First-principles data

In experiments on RuSe2 (Pa-3) at ambient pressure, the optical gap is 1.0 eV (298 K). We ran HSE06@PBE on cubic RuSe2 (space group Pa-3, no. 205) (under an applied pressure of 3 GPa) and found that its calculated band gap is 0.95 eV.
Experiment gives ZnO (P63mc) a highest zone-centre phonon of 552 cm⁻¹ (the silent B1 mode, at 10 K, by inelastic neutron scattering, on a single crystal). When wurtzite ZnO (space group P6_3mc, no. 186) is calculated with PBEsol (remark: without LO-TO splitting), the highest zone-center phonon is 532 cm-1.